Simulation summary

| crystal | symmetry | system | experiment | theory | remark | result |
|---|---|---|---|---|---|---|
| monoclinic ordered Sc$_{0.75}$Al$_{0.25}$N | C2/m, #12 | biaxially strained by -0.75% in the (001) plane | - | hybrid DFT (HSE06) | - | calculated energy gap 1.31 eV |
| Ga2AlP3 | I-4m2 | - | - | DD-r2SCANH | - | calculated energy gap 2.37 eV |
| Cu3N | Pm-3m | +2.4% biaxial strain in the (110) plane | unstrained Cu3N (Pm-3m): volume = 13.87 Å³/atom (diffraction) | HISS | - | V/N 14.1 Å3/atom |
| tetragonal vanadium phosphide (VP) | I4$_1$md, #109 | - | - | PET-OMat-S (machine-learned potential) | without LO-TO splitting | highest phonon wavenumber at q = 0 (without LO–TO splitting) 396 cm^-1 |
| SrSnPbTe3 | Imm2 | - | - | DFT (r2SCAN) | - | V/N 35.2 Å3/atom |
| AgTi4SnC2 | P-6m2 | - | - | DFT (r2SCAN) | - | crystal density 6.322 g cm⁻³; ⟨d$_{NN}$⟩ 2.328 Å; lattice parameter a 3.105 Å; cell parameter along the c axis 13.90 Å; ⟨d$_{NN}$⟩ (Ag site, 12-fold coordination) 3.028 Å |
| cubic Cs1 Rb1 S1 | F$\bar{4}$3m, #216 | - | - | DFT (LDA) | - | average electron effective mass 0.33 m₀ |
| rhombohedral Ga5 In2 Sb7 | R3m, #160 | - | - | PET-OMAD-S (machine-learned potential) | - | lowest zone-center optical phonon frequency (negative if imaginary) 21.87 cm^-1; average lattice thermal conductivity at 300 K 8.929 W/m-K; κ$_{ph}$(300 K) perpendicular to the c axis 9.753 W/m-K; c-axis phonon thermal conductivity κ$_{ph}$ at T = 300 K 7.281 W/m-K; orientation-averaged phonon thermal conductivity at 300 K for isotopically pure material 9.021 W/m-K |
| monoclinic Nb1 W1 | P2$_1$/m, #11 | - | - | SevenNet-l3i5 (machine-learned potential) | - | V/N 17.1 Å3/atom |
| rhombohedral Nb4 Ti1 | R$\bar{3}$m, #166 | - | - | hybrid DFT (HSE06) | without LO-TO splitting | highest phonon wavenumber at q = 0 (without LO–TO splitting) 209 cm^-1 |
| tetragonal Au2 Bi1 In2 Sb1 | P$\bar{4}$m2, #115 | - | - | hybrid DFT (HSE06) | - | calculated energy gap 0.00 eV |
| orthorhombic O2 Pd1 Tl2 | Cmc2$_1$, #36 | - | - | DFT (r2SCAN) | - | crystal density 9.090 g cm⁻³; ⟨d$_{NN}$⟩ 2.189 Å; lattice parameter a 3.142 Å; lattice parameter b 10.48 Å; average distance from the Tl site to its first coordination shell 2.623 Å |
| Ta3In | P63/mmc | - | - | PET-OMAD-S (machine-learned potential) | - | formation enthalpy 0.08 eV per atom |
| trigonal Al1 C1 Hf1 Zr1 | P$\bar{3}$m1, #164 | fixed ZrNbAlC cell | - | DFT (r2SCAN) | - | near-Fermi-level density of states (DOS, window half-width ≈ 0.2 eV) 0.313 states/eV per atom |
| BaCa3Ir2Ag2N2 | Fmmm | - | - | DFT (PBEsol) | - | formation enthalpy -0.53 eV per atom |
| Pd3Pt3Ag2 | P2/m | - | - | DFT (PBEsol) | - | near-Fermi-level density of states (DOS, window half-width ≈ 0.4 eV) 1.182 states/eV per atom; Hill-averaged shear modulus G$_H$ 62.82 GPa; Hill-averaged Young's modulus 171.3 GPa; maximum phonon frequency at Γ (simulation cell) 223.9 cm^-1; mixing energy relative to Pt$_3$Ag and Pd$_3$Ag in the R$\bar{3}$m structure -17.60 meV atom⁻¹; polycrystalline Poisson's ratio ν (Hill average) 0.364 |